First-principles data

SnGe3Si2N8 (space group Imm2) (+2% biaxial strain in the (001) plane) was studied in GGA-PBEsol, where its V/N equals 10.2 Å³ per atom. LiNaClBr (space group #160) (under 1 GPa) was studied in MACE-MPA-0 (machine-learned potential), where its V/N equals 21.3 Å³ per atom. Ge₂BiSb₃Se₈ (space group #21) was studied in LDA, where its V/N equals 25.8 Å³ per atom. In the lab, PtAs2 (Pa-3) shows a volume of 17.71 Å³/atom (diffraction). Within PET-OMat-S (machine-learned potential), PtAs2 (space group Pa-3) is found to have a V/N of 18.6 Å³ per atom.